SnPbCl$_{4}$, 2D sheet, uniaxially strained by +1% along a shortest lattice vector / r2SCAN / computed band gap 2.78 eV
Al$_{2}$Cu in Cmmm, orthorhombic / PBEsol / computed band gap 0.00 eV [observed: Al2Cu (Al2Cu type, I4/mcm): band gap = 0 eV (a metal, no gap)]
TiZrSiGe in Pmmm, orthorhombic / SCAN / computed band gap 0.00 eV
HfZrO4 in P-4m2 / mBJ / computed band gap 5.31 eV
MoWS$_{3}$Se in P3m1, trigonal, (0001)-plane biaxial strain: -3% / GW (G0W0 from PBE) / computed band gap 1.31 eV
2H-InCuO$_{2}$, (11$\bar{2}$0)-plane biaxial strain: +0.8% / LDA / computed band gap 0.16 eV
Mo6PbS8 in R-3, +3% biaxial strain in the (0001) plane / GFN1-xTB (tight binding) / computed band gap 0.00 eV
Al$_{2}$Ga$_{2}$P$_{3}$As in Amm2, orthorhombic / PBEsol+D3(BJ) / computed band gap 1.21 eV
GeBiSbSe$_{4}$ in I$\bar{4}$m2, tetragonal / PBE / computed band gap 0.00 eV
Al2SeS in Pmn21, +1.6% uniaxial strain along [100] / HSE06@PBE / computed band gap 2.43 eV
antifluorite Mg2Ge in Fm-3m / WC (remark: doubtful: the gap is so narrow that the bands may be crossed or inverted) / computed band gap 0.11 eV [observed: band gap = 0.57 eV (optical indirect gap)]
BC$_{2}$P in P222$_{1}$, orthorhombic, -3.6% [100] uniaxial strain / GW (G0W0 from PBE) / computed band gap 1.43 eV